Calculated properties

Task: estimate the DFT-HSE06 result for Mo$_2$HgTe$_4$ (space group P$\bar{6}$m2).
Answer: calculated lowest direct bandgap 1.25 eV and bandgap calculated with spin–orbit coupling (SOC) 0.97 eV

Q: What does DFT-PBEsol give for TlLaO$_4$C (space group P$\bar{6}$m2)?
A: The crystal density is 6.28 g/cm³ and the energy above the lowest-energy combination of other phases is 80 meV atom⁻¹.

Task: estimate the DFT-r2SCAN result for barium metasilicate (BaSiO$_3$) (space group Pnma).
Answer: formation energy -3.1 eV/atom
Experiment gives BaSiO3 (P212121) a formation enthalpy of -388.7 kcal/mol, or -3.371 eV/atom (298 K).

Task: estimate the r²SCAN+U result for Ca5V3O12(OH) (space group P63).
Answer: average volume per atom 13 Å^3/atom

Q: What does DFT-HSE06 give for titanium(IV) oxide (TiO$_2$) (space group P6$_2$22)?
A: The formation energy is -3.1 eV/atom.
When TiO2 (tetragonal (β)) is measured, the formation enthalpy is -938 kJ/mol (298 K).

Q: What does r²SCAN+rVV10 give for AcSBr (0001) (space group R$\bar{3}$m)?
A: The surface energy is 0.2 J/m2.

Q: What does the study of a defect (r²SCAN+rVV10, along one configuration coordinate) give for Ge on As's site in Al5As3S3 (space group Pc)?
A: The defect Huang-Rhys factor S is 6.2 and the room-temperature linewidth of the acceptor emission band is 0.29 eV.

Q: What does DFT-r2SCAN give for Pt$_4$Ge (space group Cmmm)?
A: The average volume per atom is 16 Å^3/atom.

Task: estimate the optB86b-vdW result for LiCsO (space group Cmce).
Answer: formation energy -1.6 eV/atom

Q: What does DFT-PBEsol give for the (21-30) surface of CaNi3B2 (space group P6/mmm) (no spin)?
A: The surface energy is 1.9 J/m2.

Task: estimate the DFT-r2SCAN result for SnSc$_2$Y$_2$SiO (space group P4/nmm).
Answer: crystal density 4.88 g/cm³, energy above the lowest-energy combination of other phases 15 meV atom⁻¹, cohesive energy of the solid 5.41 eV/atom and DOS at the Fermi level 0.41 per eV per atom

Q: What does DFT-HSE06 give for Mn$_2$BaSb$_2$ (space group I4/mmm)?
A: The calculated band gap E$_g$ is 0.8 eV.
In the lab, it shows a band gap of 0.41 eV (tetragonal ThCr2Si2-type, four-probe electrical resistivity).

Task: estimate the DFT-r2SCAN result for Ga$_{16}$Ir$_{15}$ (space group Cmmm).
Answer: modulus of elasticity in shear 81 GPa and elastic modulus (E) 217 GPa

Task: estimate the r²SCANh result for CaWO4 (space group I41/a).
Answer: calculated lowest direct bandgap 5.53 eV, crystal density 6.16 g/cm³ and energy above the lowest-energy combination of other phases -138 meV atom⁻¹
Measurements on it find a density of 6.1 g/cm³ (scheelite, single crystal).

Q: What does DFT-r2SCAN give for PtIr$_2$Rb$_2$Ge$_3$ (space group Cmcm)?
A: The calculated band gap E$_g$ is 0.0 eV.

Task: estimate the r²SCAN+rVV10 result for Ga$_3$Be$_4$Ge$_2$As$_3$Te$_4$ (space group P222$_1$).
Answer: formation energy -0.3 eV/atom

Q: What does r²SCAN+U+rVV10 give for β-ferrous molybdate (001) (space group C2/m)?
A: The surface energy is 0.6 J/m2.

Task: estimate the r²SCAN+rVV10 result for Sn$_2$K$_3$Rb$_3$O$_3$I$_4$ (space group P$\bar{3}$m1).
Answer: crystal density 4.12 g/cm³, energy above the lowest-energy combination of other phases 25 meV atom⁻¹ and cohesive energy of the solid 3.42 eV/atom

Task: estimate the DFT-r2SCAN result for Zr$_{26}$Ba$_3$Na$_6$N$_{39}$ (space group P3).
Answer: energy above the lowest-energy combination of other phases 31 meV atom⁻¹ and cohesive energy of the solid 6.32 eV/atom

Q: What does DFT-r2SCAN give for Hf3SnO8 (space group P2/c)?
A: The crystal density is 8.91 g/cm³, the energy above the lowest-energy combination of other phases is 31 meV atom⁻¹ and the cohesive energy of the solid is 7.06 eV/atom.

Task: estimate the DFT-r2SCAN result for Nb$_3$MnO$_6$ (0001) (space group P6$_3$22).
Answer: surface energy 0.9 J/m2

Q: What does DFT-HSE06 give for PaPrO$_4$ (space group I4$_1$/amd) (remark: 4f levels left out)?
A: The calculated band gap E$_g$ is 4.4 eV.

Task: estimate the r²SCAN+rVV10 result for LiCu4Mg10In5Te20 (space group I-4).
Answer: B$_0$ 42 GPa

Q: What does DFT-r2SCAN give for Pt$_{42}$Ni$_5$Ca (space group P$\bar{3}$m1)?
A: The magnetic moment is 0.3 μB/atom.

Q: What does DFT-r2SCAN give for Nb$_4$HfO$_8$ (space group Cmce)?
A: The crystal density is 7.07 g/cm³ and the cohesive energy of the solid is 7.05 eV/atom.

Q: What does DFT-r2SCAN give for copper aluminium ditelluride (CuAlTe$_2$) (space group I$\bar{4}$2d)?
A: The average volume per atom is 27 Å^3/atom.

Q: What does r²SCANh give for ReAg$_8$P$_7$N$_{16}$ (space group P$\bar{4}$)?
A: The magnetic moment is 0.0 μB/atom.

Q: What does DFT-r2SCAN give for Ti24Ge5N21 (space group P-3m1)?
A: The Wulff-shape surface energy Σγ_hkl A$_{hkl}$/ΣA_hkl is 0.95 J/m2, the area fraction of the dominant facet family in the Wulff shape is 73 %, the flatness of the equilibrium crystal habit is 4.91, the elongation of the Wulff shape is 1, the equilibrium crystal shape (ECS) sphericity Ψ is 0.60 and the energy of formation of a 5 nm nanocrystal is -1.563 eV/atom.

Q: What does DFT-r2SCAN give for NiCu$_2$SiS$_4$ (112) (space group Fmm2)?
A: The surface energy is 0.6 J/m2.

Task: estimate the DFT-r2SCAN result for BePdI4 (space group Ibam).
Answer: formation energy -0.5 eV/atom

Q: What does DFT-r2SCAN give for W$_6$HfO$_{12}$ (11$\bar{2}$0) (space group R$\bar{3}$)?
A: The surface energy is 0.8 J/m2.

Task: estimate the DFT-r2SCAN result for GaIr$_2$ (111) (space group P2/m).
Answer: surface energy 1.8 J/m2